With PBE+D3(BJ), we obtain for LuNbSe4 [P-6m2] (+0.5% biaxial strain in the (0001) plane) an ε_zz (z normal to the (0001) plane) of -0.331 %.

Calculations on CaFeO₂ [P4/mmm, tetragonal] with DFT-PBE yield an average volume per atom of 11.9 Å^3/atom. As measured, it has a volume of 12.69 Å³/atom (diffraction).

Calculations on Ta₃Si₅C₈ [P-4, tetragonal] with DFT-PBEsol (remark: doubtful: it includes the strain energy of another functional's geometry) yield a heat of formation of 0.14 eV per atom.

Calculations on HfZrNbN3 [P3m1] (+1.6% biaxial strain in the (0001) plane) with DFT-PBEsol yield an average volume per atom of 11.4 Å^3/atom.